1. MgTiN2 in R-3m: r²SCAN, harmonic lowest optical phonon at Γ (negative if imaginary) by r2SCAN -49 cm⁻¹, highest phonon at Γ without the LO shift by r2SCAN 697 cm⁻¹, lowest phonon among the waves that double the cell (negative if imaginary) by r2SCAN -99 cm⁻¹, most imaginary phonon (negative, or 0 if there is none) by r2SCAN -99 cm⁻¹, top of the phonon spectrum by r2SCAN 722 cm⁻¹
2. Heusler AgAuZn2: r2SCAN meta-GGA shear modulus 27 GPa, Young's modulus 74 GPa
3. Co6RhPd in P-6m2, transition: Curie: PBE force theorem, mean field mean-field Curie temperature by the force theorem 1628 K
4. okayamalite (Ca2SiB2O7), ion: Mn2+: a hybrid's calculation of manganese's light (HSE06 ΔSCF on r²SCAN+U's structure, scaled to measurement) energy of Mn²⁺'s emission 2.13 eV
5. NaB2F7 in C2, non-spin-polarized: DFT (PBE) volume 14.5 Å³/atom
6. KAg2NbSe4 in I-42m: HSE06 hybrid DFT calculated band gap 0.63 eV
7. YHfSbO6 in P312: HSE06 hybrid DFT calculated least direct gap 5.21 eV
8. PbLuAuS3 in Cmc2_1: rev-vdW-DF2 energy of formation -1.07 eV/atom
9. Mn7B8 in Cm: DFT (PBE) net moment 0.59 μB/atom
10. Ba2AgFeO5 in P4/mmm: r2SCAN meta-GGA net moment 0.00 μB/atom
11. orthorhombic CsPbBr3 in Pnma: r²SCAN+rVV10 calculated band gap 3.24 eV
12. Cu2AsP3 in P-1: r2SCAN meta-GGA volume 16.8 Å³/atom
13. EuGd2O4 in Cmcm: DFT (PBE) energy of formation -3.22 eV/atom
14. CmFe2AsN in Cmcm: r2SCAN meta-GGA volume 14.7 Å³/atom
15. Cs2LiAl3F12 in P4_332: r²SCAN0 net moment 0.00 μB/atom
16. CsFe2As2 in I4/mmm: r²SCAN+rVV10 largest atomic moment 2.86 μB, magnetisation 0.00 T, size of the spin polarisation at Fermi level 0.0 %, lead of parallel spins over the best other order -338 meV per magnetic atom
17. Ru2B in P63/mmc: r2SCAN meta-GGA net moment 0.00 μB/atom
18. Ca2MgP2 in Pnma: G0W0 with the Wannier-Mott model (from r²SCAN) (remark: with the Wannier-Mott model standing in for that equation) calculated optical gap by G0W0 and the Bethe-Salpeter equation 2.55 eV
19. VCoGa8 in Fd-3m: r2SCAN meta-GGA calculated band gap 0.00 eV
20. Ti2TlCBi2 in P63/mmc: r2SCAN meta-GGA bulk modulus 65 GPa
21. Ba5Ca in P6_3/mmc: r2SCAN meta-GGA net moment 0.06 μB/atom
22. NaTl-type LiIn: r2SCAN meta-GGA net moment 0.00 μB/atom
23. UWC2 in Pnma: r2SCAN meta-GGA volume 12.7 Å³/atom
24. LuScPt2In in Imm2: r2SCAN meta-GGA net moment 0.00 μB/atom